{"compound": "NaCdF3", "space_group": "R3c", "system": "-2% uniaxial strain along [11-20]", "method": "SevenNet-l3i5 (machine-learned potential)", "energy relative to the unstrained cell [meV/atom]": 0.963, "uniaxial stress, positive in tension [GPa]": -0.997}
{"compound": "D022-MgAl3", "method": "GGA-PBEsol", "elastic Debye temperature [K]": 475.8}
{"compound": "V2MoSe8", "space_group": "Cmm2", "method": "r²SCAN", "density of states within about 0.4 eV of the Fermi level [states/eV per atom]": 0.381}
{"compound": "Ir3Pd", "space_group": "Pmmn", "method": "GGA-PBEsol", "elastic Debye temperature [K]": 334.0}
{"compound": "AgAsF4", "space_group": "Pmn21", "method": "GGA-PBEsol", "density [g/cm³]": 5.592, "mean distance to the nearest neighbour [Å]": 2.072, "lattice constant a [Å]": 3.402, "lattice constant c [Å]": 7.438, "mean distance from the As site to its 9 nearest neighbours [Å]": 2.371}
{"compound": "AsGaO2S", "space_group": "P4mm", "method": "GGA-PBEsol", "formation energy [eV/atom]": -1.1}
{"compound": "FeC6Sn2N6", "space_group": "P-3", "method": "RS-DDH", "calculated band gap [eV]": 5.4}
{"compound": "wolframite-type MgMoO4", "space_group": "P2/c", "measured": "MgMoO4 (C2/m): formation enthalpy = -335.5 kcal/mol (298 K)", "method": "r²SCAN", "formation energy [eV/atom]": -2.5}
{"compound": "Mn3FePd4", "space_group": "P2/m", "system": "-1% biaxial strain in the (001) plane", "method": "r²SCAN", "net magnetic moment [μB/atom]": 2.1}
{"compound": "In3S4", "space_group": "C2/m", "measured": "In3S4 (Fd-3m): volume = 22.02 Å³/atom (diffraction)", "method": "OFR2", "volume [Å³/atom]": 23}
{"compound": "Ca2VInAl2S8", "space_group": "P-42m", "method": "MS0", "largest spin moment on one atom [μB]": 1.882}
{"compound": "Cs2PbZn2S4", "space_group": "C2/m", "method": "LDA", "remark": "doubtful: it includes the strain energy of another functional's geometry", "formation energy [eV/atom]": -1.0}
{"compound": "Ba2Sc2O5", "space_group": "Pbam", "system": "at 4 GPa", "method": "GGA-PBEsol", "onset of strong absorption (10 per μm) [eV]": 4.402, "reflectance at 589 nm [%]": 15.10, "refractive index at 589 nm": 2.271, "extinction coefficient at 589 nm": 0.000, "refractive index at 193 nm": 2.314, "extinction coefficient at 193 nm": 1.220}
{"compound": "Cr3NiSi4", "space_group": "R3", "method": "r²SCAN", "remark": "doubtful: it includes the strain energy of another functional's geometry", "formation energy [eV/atom]": -0.2}
{"compound": "Ni7Ag", "space_group": "Fm-3m", "system": "on the lattice of Cu7Ag", "method": "GGA-PBEsol", "net magnetic moment [μB/atom]": 0.5}
{"compound": "CuZnP2O7", "space_group": "C2/m", "method": "SevenNet-l3i5 (machine-learned potential)", "remark": "not the ground state", "volume [Å³/atom]": 11}
{"compound": "trinickel silicide", "space_group": "Fm-3m", "measured": "Ni3Si (Pm-3m): formation enthalpy = -149 kJ/mol (298 K)", "method": "GGA-PBEsol", "formation energy [eV/atom]": -0.4}
{"compound": "Ti2Se3", "space_group": "R-3m", "method": "HSE06", "density of states within about 0.2 eV of the Fermi level [states/eV per atom]": 0.427}
{"compound": "Pt2NiZn", "space_group": "I4/mmm", "system": "no spin", "method": "GGA-PBEsol", "energy relative to the ferromagnetic start [meV per Ni atom]": 36.70}
{"compound": "Cd3SbI3", "space_group": "Pm-3m", "method": "sX-LDA", "density of states within about 0.2 eV of the Fermi level [states/eV per atom]": 0.194}
{"compound": "Hf2InN", "space_group": "R3m", "method": "GGA-PBEsol", "volume [Å³/atom]": 16}
{"compound": "Ni4PtAl3", "space_group": "P4/mmm", "method": "r²SCAN", "density of states within about 0.2 eV of the Fermi level [states/eV per atom]": 0.423}
{"compound": "tantalum ditelluride", "space_group": "P63/mmc", "method": "r²SCAN", "remark": "doubtful: it includes the strain energy of another functional's geometry", "formation energy [eV/atom]": -0.4}
{"compound": "potassium hexachlorocadmate", "space_group": "R-3c", "system": "+3% biaxial strain in the (0001) plane", "method": "revM06", "calculated smallest direct gap [eV]": 7.006}